Simulation summary

- C15 MgZn2, -1% (001) biaxial strain: PET-OMAD-S (machine-learned potential) mean atomic volume 15.7 Å³ per atom [measured: unstrained MgZn2 (P63/mmc): volume 16.23 Å³/atom (diffraction)]